Computed values

Within r²SCAN, Ag$_2$LaO$_4$ [I4$_1$/a, #88] (-1.5% biaxial strain parallel to (001)) is found to have a calculated energy band gap of 0.00 eV.
Within r²SCAN, InNi$_4$La [Cmmm, #65] is found to have a V/N of 15.8 Å3/atom.
Ge$_2$SnSSe$_2$ [C2, #5] was studied in GGA-PBEsol (remark: doubtful: it relaxed to a cell whose proportions differ from the given one's by over 8%), where its calculated energy band gap equals 0.00 eV.
Within HSE, Ir$_2$SrP$_2$ [I4/mmm, #139] (-1.5% strain applied along the [110] axis) is found to have a calculated energy band gap of 0.00 eV.
Within GFN1-xTB (tight binding), 36H-SiC [P3m1] (-2.25% biaxial strain in the (0001) plane, other dimensions held) is found to have an electron band mass of 0.74 m0. As measured, unstrained SiC (phase not stated) has an electron mass of 0.6 m_e (mean value).
Within BEEF-vdW, Fe3CuPtNi7 [Pmmm] is found to have a magnetization M of 1.14 μ_B/atom.
BiZnPd$_5$ [P4/mmm, #123] (+3% biaxial strain parallel to (001)) was studied in r²SCAN, where its reflectance R at λ = 589 nm equals 64.75 %, its refractive index at 589 nm equals 2.476, its extinction coefficient k at 589 nm equals 4.002, its refractive index at 193 nm equals 1.245 and its extinction coefficient k at 193 nm equals 1.563.
Hg$_3$ZnMg$_2$O$_6$ [C2/m, #12] was studied in GGA-PBEsol, where its formation energy equals -1.34 eV per atom.
PdNiGe2 [P21/m] was studied in HISS, where its near-Fermi-level density of states (DOS, window half-width ≈ 0.2 eV) equals 0.253 states/eV per atom.
Within PET-MAD-S 1.6 (machine-learned potential), Ga$_3$In$_3$Sb$_2$As$_4$ [P3m1, #156] is found to have a bulk modulus of 52 GPa.
Within r²SCAN, MnLaSbO$_6$ [P312, #149] (pressurized to 6 GPa) is found to have a V/N of 12.7 Å3/atom.
Within GGA-PBEsol, HfFe4Pt [F-43m] (spins up-up-down-down) is found to have an average nearest-neighbor distance of 2.517 angstrom.
Pt$_3$TaSe$_8$ [C2/m, #12] (-1.6% strain applied along the [001] axis) was studied in r²SCAN, where its near-Fermi-level density of states (DOS, window half-width ≈ 0.4 eV) equals 0.255 states/eV per atom.
NbLaBa$_2$O$_6$ [C2/m, #12] (strained +4.5% in shear between [010] and [100]) was studied in GGA-PBEsol (remark: doubtful), where its electron band mass equals 0.80 m0.
NiMg$_4$STe$_4$ [I$\bar{4}$, #82] was studied in AM05 (remark: doubtful: it includes the strain energy of another functional's geometry), where its formation energy equals -0.63 eV per atom.
LuAgMo2O8 [P-3m1] (at 5 GPa) was studied in HSE, where its V/N equals 15.5 Å3/atom.
AgAu2Pb [Cmc21] (on the lattice of AgAu2Sn) was studied in r²SCAN, where its calculated energy band gap equals 0.00 eV.
CdO [Fm$\bar{3}$m, #225] was studied in rev-vdW-DF2, where its V/N equals 13.3 Å3/atom. In experiments on it, the volume is 12.94 Å³/atom (diffraction).
RuTi$_3$ [P4/mmm, #123] was studied in r²SCAN, where its calculated energy band gap equals 0.00 eV.
Within r²SCAN, Sb$_4$Ta$_2$O$_{11}$ [P$\bar{1}$, #2] (remark: doubtful: two programs disagree under PBEsol) is found to have an electron band mass of 1.13 m0.
TaAs2BiO10 [Fmm2] (at 8 GPa) was studied in r²SCAN, where its V/N equals 11.2 Å3/atom.
Within PBEsol+D3(BJ), monoclinic Cu$_2$SiS$_3$ (pressurized to 5 GPa) is found to have a calculated direct band gap of 1.514 eV. In experiments on Cu2SiS3 (Cc) at ambient pressure, the band gap is 2.56 eV (powder).
Within MACE-MPA-0 (machine-learned potential), AlBaBr$_6$ [Fm$\bar{3}$m, #225] is found to have a Voigt–Reuss–Hill shear modulus of 4.01 GPa, a VRH-averaged elastic modulus E of 11.16 GPa, an elastic constant C$_{11}$ of 29.08 GPa, an elastic constant C$_{12}$ of 11.43 GPa, an elastic constant C$_{44}$ of 2.21 GPa and a Poisson's ratio ν$_H$ in the Hill approximation of 0.393.
Within r²SCAN+D3(BJ), C$_7$H$_3$F$_2$As [P2$_1$/m, #11] is found to have a V/N of 13.3 Å3/atom.
Within GGA-PBEsol, CuNi$_2$Pt$_4$Co [P4mm, #99] is found to have a frequency of the lowest Γ-point optical mode (negative values denote imaginary frequencies) of 54.57 cm⁻¹.
Within r²SCAN, AlKSe$_2$ [I4/mcm, #140] (+2.4% biaxial strain parallel to (001)) is found to have an absorption edge at α = 10 μm⁻¹ of 4.411 eV, a reflectance R at λ = 589 nm of 14.94 %, a refractive index at 589 nm of 2.260, an extinction coefficient k at 589 nm of 0.000, a refractive index at 193 nm of 2.648 and an extinction coefficient k at 193 nm of 1.903.
Within r²SCAN+rVV10, Mn$_2$NbTe$_6$ [C2/m, #12] (remark: doubtful: it includes the strain energy of another functional's geometry) is found to have a formation energy of -0.38 eV per atom.
CaIn2Se4 [P-42m] was studied in r²SCAN, where its calculated energy band gap equals 1.53 eV.
HfZrSnS3Se3 [Cm] (constrained to the HfZrTiS3Se3 lattice) was studied in r²SCAN+D3(BJ) (remark: doubtful), where its extinction coefficient k at 589 nm equals 1.123.
Within SevenNet-l3i5 (machine-learned potential), AgGdOSe [P4/nmm, #129] is found to have a formation energy of -1.94 eV per atom.
Sn$_3$Ni$_4$CoY$_2$ [P$\bar{4}$m2, #115] was studied in rMGGAC, where its near-Fermi-level density of states (DOS, window half-width ≈ 0.2 eV) equals 0.699 states/eV per atom, its spin polarization P close to the Fermi level equals -2.40 % and its maximum atom-resolved spin moment equals 1.958 μB.
Ag2HgSiSeTe3 [Cm] was studied in MACE-MPA-0+D3(BJ) (machine-learned potential), where its frequency of the lowest Γ-point optical mode (negative values denote imaginary frequencies) equals 17.95 cm⁻¹.